According to HSE06, BeCu3S4 (P-43m) (remark: doubtful: it includes the strain energy of another functional's geometry) has an enthalpy of mixing ΔH$_{mix}$ from the F$\bar{4}$3m end members BeS and CuS of 12.60 meV per atom.
At the PET-OMat-S (machine-learned potential) level, Sc$_{\mathrm{Y}}^{0}$ in YSc$_2$Pd$_4$In (R$\bar{3}$m) (32-atom cell, from the pure elements) shows a formation energy of -0.22 eV.
According to rev-vdW-DF2, a neutral N vacancy in C3N (Cmmm) (32-atom cell) has a total magnetic moment per cell of 2.994 μ_B.
At the HSE06 level, wurtz-stannite MgCu$_2$SiS$_4$ shows a computed largest gap near E$_F$ of 3.116 eV and a computed energy gap between occupied and unoccupied states of 3.116 eV. When it is measured, the band gap is 3.2 eV (powder, UV/Vis/NIR diffuse reflectance).
According to MEAM (force field), MoPt$_8$ (I4/mmm) has an elastic tensor component C$_{44}$ of 84.10 GPa, a Poisson's ratio from the Hill-averaged bulk and shear moduli of 0.390, a v$_L$ (polycrystal) of 4.295 km s⁻¹, a v$_t$ (polycrystal) of 1.821 km s⁻¹ and an elastic-constant Debye temperature T$_D$ of 248.9 K.
At the r2SCAN level, B$_{\mathrm{Si}}$ (site 1 of 2) in α-SrSiO$_3$ (1 in 6) shows a total magnetic moment per cell of 1 μ_B and a largest local magnetic moment (spin contribution) of 0.367 μ_B.
According to PBEsol, C$_{\mathrm{N}}$ (site 5 of 6) in HfZr$_4$NbN$_6$ (P3m1) (1 in 18) has a density of states within about 0.4 eV of the Fermi energy of 0.325 states/eV per atom.
At the r2SCAN level, Mn$_{\mathrm{Sb}}$ in Pt$_2$SbSe$_3$ (P$\bar{3}$) (1 in 6) shows a density of states within about 0.4 eV of the Fermi energy of 0.354 states/eV per atom, a degree of spin polarisation around E$_F$ of -1.65 %, a total magnetic moment per cell of 4.554 μ_B and a largest local magnetic moment (spin contribution) of 4.547 μ_B.
At the PBEsol level, the PtAl$_4$Ge(101) surface (P4/mmm) (13.8 Å film) shows a work function of 4.03 eV.
At the PET-OMAD-S (machine-learned potential) level, Al$_{\mathrm{Ga}}^{0}$ (4-fold site) in Ba$_2$ZnGa$_3$Al$_4$ (P$\bar{4}$m2) (30-atom cell, from the pure elements) shows a formation energy of 0.32 eV.
According to PET-MAD-S 1.6 (machine-learned potential), Mg2AgInSe4 (I-42m) has a bulk modulus K of 47 GPa.
At the optPBE-vdW level, the Ca$_3$STe$_2$(10$\bar{1}$0) surface (P6$_3$/mmc) (3.7 Å film) shows an electron affinity of 3.31 eV.
According to rev-vdW-DF2, a 2D slab of NaTaOCl$_4$ (C2/m) (1 layer) has an electron affinity of 5.19 eV.
At the SOGGA11 level, Co substituting for Mg (6-fold site) in Mg2SiO4 (Cmc21) (12.5% Co) shows a total magnetic moment per cell of 3 μ_B and a largest local magnetic moment (spin contribution) of 2.551 μ_B.
At the mBEEF level, Sn$_{\mathrm{V}}$ in karelianite (V$_2$O$_3$) (1 in 16) shows a density of states within about 0.4 eV of the Fermi energy of 0.468 states/eV per atom, a degree of spin polarisation around E$_F$ of 100 %, a total magnetic moment per cell of 31 μ_B and a largest local magnetic moment (spin contribution) of 2.055 μ_B.
According to PBEsol, the (001) surface of Ni6Cu5Al (Immm) (16.0 Å film) has a density of states within about 0.2 eV of the Fermi energy of 0.943 states/eV per atom.
According to r²SCAN+rVV10, Cu$_{\mathrm{Mn}}$ in MnAl (Pm$\bar{3}$m) (1 in 16) has a density of states within about 0.4 eV of the Fermi energy of 0.490 states/eV per atom, a degree of spin polarisation around E$_F$ of -37.92 %, a total magnetic moment per cell of 48.27 μ_B and a largest local magnetic moment (spin contribution) of 3.400 μ_B.
At the r2SCAN level, the (10-10) surface of YNi2In (P63/mmc) (11.3 Å film) shows a computed energy band gap of 0.00 eV.
According to HSE06, TiNb$_3$Co$_4$Si$_4$ (Pm) has a computed energy band gap of 0.00 eV.
According to PET-OMat-S (machine-learned potential), CrIr2Rh (Ama2) has a ΔH$_f$ of -0.21 eV per atom.
At the PBEsol level, a (110)-oriented slab of AuCu$_2$Zn (about 9 Å thick ({101} on the underlying tetragonal axes), with Cd for the outermost Au) shows an avg. NN distance r$_{NN}$ of 2.567 angstrom, a z$_{max}$ − z$_{min}$ of the atomic positions of 7.066 angstrom and a nearest-neighbour distance from a substitution site to the rest of the slab of 2.698 angstrom.
At the HLE17 level, La$_{\mathrm{Ac}}^{0}$ in Cs$_2$AcLaS$_4$ (P2/m) (32-atom cell) shows a computed largest gap near E$_F$ of 2.025 eV and a computed energy gap between occupied and unoccupied states of 2.025 eV.
According to HSEsol, CdZnSiGeAs$_4$ (I$\bar{4}$) has a hole conductivity effective mass (directional harmonic mean) of 0.167 m_0 and an enthalpy of mixing ΔH$_{mix}$ from the I$\bar{4}$ end members CdZnSi$_2$As$_4$ and CdZnGe$_2$As$_4$ of 1.906 meV per atom.
At the SevenNet-l3i5 (machine-learned potential) level, the In$_3$AsSSe$_2$(100) surface (Pmn2$_1$) (8.2 Å film) shows a surface energy σ of 0.27 J/m².
At the EAM (force field) level, the Pt$_2$Pd$_3$Cu(110) surface (P4/mmm) (7.8 Å film) shows a surface energy σ of 1.90 J/m².
According to EV93, the La$_4$N$_2$O$_3$(010) surface (C2/m) (7.3 Å film) has an electron affinity of 1.57 eV.
At the r2SCAN level, Ga substituting for Al (site 2 of 2) in Zn3Al2Sn3N8 (P-4) (1 in 4) shows an a of 4.676 angstrom, a unit cell dimension c of 9.324 angstrom, a doped-site bond distance d$_{avg}$, averaged over the 4 nearest neighbours of 1.958 angstrom and a relative change in volume per atom of 0.560 %.
According to PBEsol, the Zr$_3$Ni$_2$Si$_4$(010) surface (C2/m) (7.8 Å film) has a surface energy σ of 2.15 J/m².
According to HSE06, PbSnO$_3$ (C2/c) has a computed largest gap near E$_F$ of 2.842 eV and a computed energy gap between occupied and unoccupied states of 2.842 eV. When PbSnO3 (Fd-3m) is measured, the band gap is 2.8 eV (powder, UV-vis diffuse reflectance).
At the PBEsol level, the Fe$_5$Si(010) surface (Cmmm) (5.9 Å film) shows a surface energy σ of 3.14 J/m².
At the HSE06 level, Zr$_3$Pd$_4$As$_4$ (I$\bar{4}$2m) shows a ΔH$_f$ of -0.93 eV per atom.
According to HSE06, a neutral Pt vacancy in Ta4Pt (I4/m) (25-atom cell, Ta-rich) (remark: doubtful: it includes the strain energy of another functional's geometry) has a formation energy of 2.48 eV.